At the r2SCAN+SOC level, a rhombohedral CaZrP$_2$(11$\bar{2}$0) slab in R3m (7.6 Å thin film) shows a calculated smallest direct gap of 0.493 eV.
At the r²SCAN level, the neutral As vacancy (site 1 of 5) in monoclinic Ga$_6$Al$_2$P$_3$As$_5$ in Pm (32-atom supercell) (remark: doubtful) shows a net spin moment of the cell of 0.333 μB and a largest spin moment on one atom of 0.043 μB.
At the PBEsol+DMFT level, CaMn4Ge6 in I-42m shows a calculated band gap of 0.0 eV.
At the PET-OMat-S (machine-learned potential) level, MgPd2Zn in P4/mmm shows an elastic constant C44 of 67.79 GPa, a Poisson's ratio (Hill average) of 0.315, a longitudinal speed of sound in a polycrystal of 4.674 km/s, a transverse speed of sound in a polycrystal of 2.429 km/s and an elastic Debye temperature of 326.9 K.
At the DFT-LDA level, the (001) surface of MgY2Se3 in I4/mmm (8.6 Å film) (remark: doubtful: it includes the strain energy of another functional's geometry) shows a surface energy of 1.0 J/m2.
At the r²SCAN level, B19 TiAu shows a volume of 17 Å³/atom. Measurements on TiAu (Pm-3m) find a volume of 17.23 Å³/atom (diffraction).
At the r²SCAN level, an orthorhombic Ti$_3$B$_3$N(001) slab in Cmcm (4.5 Å thin film) shows a density of states within about 0.2 eV of the Fermi level of 0.506 states/eV per atom.
According to r²SCAN, neutral interstitial Pt in tetragonal BaPtAl$_6$ in P4/mmm (32-atom supercell) has a largest shift of a host atom of 0.089 Å.
According to HSE, orthorhombic Cu$_2$ZnSiS$_2$Te$_2$ in Fmm2 has a volume of 22 Å³/atom.
At the HSE level, an orthorhombic VNbO$_4$(010) slab in Pbcn (5.7 Å thin film) shows an electron affinity of 4.2 eV.
At the r2SCAN+D3(BJ) level, Hf3Zr2TiN6 in P-3m1 shows a density of states within about 0.4 eV of the Fermi level of 0.317 states/eV per atom.
According to r²SCAN, a neutral Pt-on-Ti antisite in ZrTiPt2Si2 in P-4m2 (48-atom cell, from the pure elements) has a formation energy of 4.4 eV.